Calculated properties

formula & space group & system & functional & remark & volume per atom [Å³ per atom] & measured \\
\hline
MgNa$_{2}$GeSe$_{4}$ & I$\bar{4}$ & P = 1 GPa & PET-OMAD-S (machine-learned potential) & doubtful: it relaxed to a cell whose proportions differ from the given one's by over 8% & 25.5 & - \\
corundum-type V2O3 & R-3c & -2.4% biaxial strain in the (10-10) plane & GGA-PBEsol & doubtful & 9.2 & unstrained V2O3 (R-3c): volume 9.91 Å³/atom (diffraction) \\
Al$_{3}$NP$_{2}$ & P$\bar{4}$m2 & uniaxial strain ε = -1.5% along [001] & PET-MAD-S 1.6 (machine-learned potential) & - & 16.4 & - \\
AgGa$_{2}$AsTe$_{2}$ & No. 119 & - & r²SCAN & - & 27.9 & - \\
Sr$_{4}$LiB$_{3}$N$_{6}$ & Im$\bar{3}$m & - & r2SCAN0 & - & 14.7 & volume 14.80 Å³/atom (diffraction) \\
PdNiRh$_{4}$La$_{2}$B$_{2}$ & I4/mmm & uniaxial strain ε = -3% along [001] & GGA-PBEsol & - & 14.7 & - \\
rock-salt magnesium monosulfide & Fm$\bar{3}$m & - & PET-OMat-S (machine-learned potential) & - & 17.8 & volume 17.61 Å³/atom (diffraction) \\
cubic perovskite strontium ferrate(IV) & - & uniaxial strain ε = +4.5% along [001] & r2SCAN+rVV10 & - & 11.4 & - \\
vanadium(II) oxide & P4/nmm & - & HSEsol & - & 8.4 & VO (Fm-3m): volume 8.74 Å³/atom (diffraction) \\
Rb$_{2}$SeCl$_{4}$IBr & I4mm & biaxially strained by +1.2% in the (110) plane & GGA-PBEsol & - & 31.1 & - \\
Ag$_{3}$PS$_{2}$Te$_{2}$ & C2 & - & GGA-PBEsol & - & 23.5 & - \\
ZnIr$_{2}$V & P4/mmm & - & r2SCAN+D3(BJ) & - & 13.5 & - \\
PbHf$_{3}$O$_{8}$ & I$\bar{4}$2m & - & r²SCAN & - & 11.6 & - \\
Sc$_{2}$AgLiS$_{4}$ & I$\bar{4}$ & - & GGA-PBEsol & - & 22.7 & - \\
Al$_{4}$Ga$_{2}$N$_{3}$As$_{3}$ & Cm & uniaxial strain ε = +1.6% along [100] & PET-MAD-S 1.6 (machine-learned potential) & doubtful: this method may have relaxed the cell to another structure than the given one & 16.4 & - \\
In$_{3}$Rh$_{2}$ & P$\bar{3}$m1 & uniaxial strain ε = -1.6% along [0001] & r²SCAN & - & 19.0 & - \\